First-principles data

formula, symmetry, system, functional, remark, result, observed
Sr2CuO3, Immm, -, r2SCAN, -, lattice constant a 3.510 Å; lattice constant b 3.927 Å; lattice constant c 12.60 Å, "a = 3.496 Å (X-ray powder diffraction, on the paper's own axes)"
D024 TiPt3, P63/mmc, "Au substituting for Pt (site 1 of 2), 8.33% Au", r2SCAN, -, lattice constant a 5.557 Å; lattice constant c 9.113 Å; mean distance from the doped site to its 12 nearest neighbours 2.794 Å; change in volume per atom 0.912 %, -
monoclinic CsC2O2, C2/m, "nitrogen atom occupying a carbon lattice site, 1/16 substitution", r2SCAN, -, lattice constant a 11.14 Å; lattice constant b 7.000 Å; lattice constant c 4.836 Å; mean distance from the doped site to its nearest neighbour 1.317 Å; change in volume per atom -0.079 %, -
hexagonal CuRhGe, P-62m, "aluminum atom occupying a germanium lattice site (next to 6 Cu and 3 Rh), 1/9 substitution", r2SCAN, -, lattice constant a 6.634 Å; lattice constant c 3.250 Å; mean distance from the doped site to its 9 nearest neighbours 2.554 Å; change in volume per atom -0.601 %, -
monoclinic lithium rubidium molybdate, Cc, "palladium atom occupying a lithium lattice site, 1/4 substitution", r2SCAN, -, lattice constant a 9.822 Å; lattice constant b 5.759 Å; lattice constant c 9.982 Å; mean distance from the doped site to its 4 nearest neighbours 2.292 Å; change in volume per atom 1.078 %, -
MnFe9Co2, P4/mmm, "Mo substituting for Fe (site 4 of 4), 1 in 18", PBEsol, -, lattice constant a 3.965 Å; lattice constant c 8.469 Å; mean distance from the doped site to its 8 nearest neighbours 2.475 Å; change in volume per atom 2.105 %, -
tetragonal Rh2PtAl, I-4m2, "germanium atom occupying an aluminum lattice site, 1/8 substitution", r2SCAN, -, lattice constant a 3.870 Å; lattice constant c 7.531 Å; mean distance from the doped site to its 12 nearest neighbours 2.724 Å; change in volume per atom 0.232 %, -
zinc-blende GaP, F-43m, "Cr substituting for Ga, 1 in 27", r2SCAN, -, lattice constant a 5.452 Å; mean distance from the doped site to its 4 nearest neighbours 2.351 Å; change in volume per atom 0.004 %, -
rhombohedral Cs2Sn2O3, R-3m, "barium atom occupying a cesium lattice site (site 2 of 2), 6.25% Ba-doped", r2SCAN, -, lattice constant a 6.209 Å; lattice constant c 16.16 Å; mean distance from the doped site to its 6 nearest neighbours 2.907 Å; change in volume per atom -2.146 %, -
hexagonal Sb2Te, P-3m1, "calcium atom occupying an antimony lattice site (site 1 of 3), 1/24 substitution", r²SCAN+D3(BJ), -, lattice constant a 4.300 Å; lattice constant c 17.81 Å; mean distance from the doped site to its 3 nearest neighbours 3.193 Å; change in volume per atom -0.044 %, -
tetragonal Cu2CoBr4, I-42m, -, HSE06, -, lattice constant a 5.794 Å; lattice constant c 11.10 Å; density 4.505 g/cm³; mean distance to the nearest neighbour 2.445 Å; shortest distance between two atoms 2.430 Å, -
VNi14Ga, P4/mmm, -, r2SCAN, doubtful, lattice constant a 4.961 Å; lattice constant c 6.994 Å, -
chalcopyrite-type zinc silicon diphosphide, -, "germanium atom occupying a silicon lattice site, 1/8 substitution", r2SCAN, -, lattice constant a 5.389 Å; lattice constant c 10.49 Å; mean distance from the doped site to its 4 nearest neighbours 2.322 Å; change in volume per atom 0.631 %, -
trigonal Y3Sb2S, P-3m1, "germanium atom occupying an antimony lattice site, 1/8 substitution", r2SCAN, -, lattice constant a 4.231 Å; lattice constant c 10.30 Å; mean distance from the doped site to its 6 nearest neighbours 2.909 Å; change in volume per atom -0.899 %, -
Zr2CoGa, P21/m, "Nb substituting for Zr (16-fold site), 1 in 16", PBEsol, -, lattice constant a 5.452 Å; lattice constant b 3.735 Å; lattice constant c 7.278 Å; mean distance from the doped site to its 2 nearest neighbours 2.480 Å; change in volume per atom -0.863 %, -
tetragonal Sr2MnO3F, P4/nmm, -, r2SCAN, not the ground state, lattice constant a 3.794 Å; lattice constant c 13.43 Å, -
InGaAsSb, P3m1, -, PBEsol, -, lattice constant a 4.303 Å; lattice constant c 7.093 Å, -
alpha-tin(II) oxide, -, "thallium atom occupying a tin lattice site, 25% Tl-doped", r²SCAN+rVV10, -, lattice constant a 3.799 Å; lattice constant c 4.780 Å; mean distance from the doped site to its 4 nearest neighbours 2.504 Å; change in volume per atom 0.690 %, -
CsKPH, P3m1, -, HSE06, -, lattice constant a 5.532 Å; lattice constant c 4.992 Å; density 2.560 g/cm³; mean distance to the nearest neighbour 2.434 Å; mean distance from K to its 6 nearest neighbours 3.277 Å, -
tetragonal BaPt2P2, I4/mmm, -, r2SCAN, -, lattice constant a 4.543 Å; lattice constant c 10.09 Å, -
tetragonal LuOBiS2, P4/nmm, -, r²SCAN+D3(BJ), -, lattice constant a 3.854 Å; lattice constant c 13.98 Å; density 7.424 g/cm³; mean distance to the nearest neighbour 2.446 Å; mean distance from Lu to its 4 nearest neighbours 2.212 Å, -
rhombohedral Ta2Nb2CrC5, R-3m, -, r2SCAN, -, lattice constant a 3.150 Å; lattice constant c 37.70 Å, -
tetragonal nickel monogermanide, P4/nmm, "copper atom occupying a nickel lattice site, 1/16 substitution", r2SCAN, -, lattice constant a 3.303 Å; lattice constant c 4.787 Å; mean distance from the doped site to its 10 nearest neighbours 2.602 Å; change in volume per atom 0.788 %, -
hexagonal Zr4GaC2P, P-6m2, -, r2SCAN, -, lattice constant a 3.407 Å; lattice constant c 13.07 Å, -
monoclinic Ag2AuGaF6, C2/m, -, r2SCAN, -, lattice constant a 6.994 Å; lattice constant b 8.447 Å; lattice constant c 5.068 Å, -
orthorhombic In6GaP7, Imm2, "lead atom occupying an indium lattice site (site 3 of 3), 1/12 substitution", r2SCAN, -, lattice constant a 4.148 Å; lattice constant b 29.08 Å; lattice constant c 5.885 Å; mean distance from the doped site to its 4 nearest neighbours 2.713 Å; change in volume per atom 1.761 %, -
tetragonal Sr2Au4AgSn3, P-4m2, -, r2SCAN, -, lattice constant a 4.730 Å; lattice constant c 10.99 Å, -
tetragonal MnNi5Se8, I-4m2, -, PBEsol, -, lattice constant a 6.961 Å; lattice constant c 9.840 Å, -
trigonal Pt5S4Se5Te, P3m1, -, r²SCAN+D3(BJ), -, lattice constant a 3.684 Å; lattice constant c 26.03 Å, -
hexagonal IrPd5, P-6m2, "zinc atom occupying a palladium lattice site (site 2 of 3), 1/45 substitution", r2SCAN, -, lattice constant a 2.742 Å; lattice constant c 13.63 Å; mean distance from the doped site to its 12 nearest neighbours 2.740 Å; change in volume per atom -0.228 %, -
trigonal IrRhCoCu, P3m1, "nickel atom occupying a cobalt lattice site, 1/9 substitution", PBEsol, -, lattice constant a 2.644 Å; lattice constant c 8.367 Å; mean distance from the doped site to its 12 nearest neighbours 2.599 Å; change in volume per atom 0.046 %, -
monoclinic Sc2InAl5N8, Pm, -, r2SCAN, -, lattice constant a 5.087 Å; lattice constant b 3.251 Å; lattice constant c 11.48 Å, -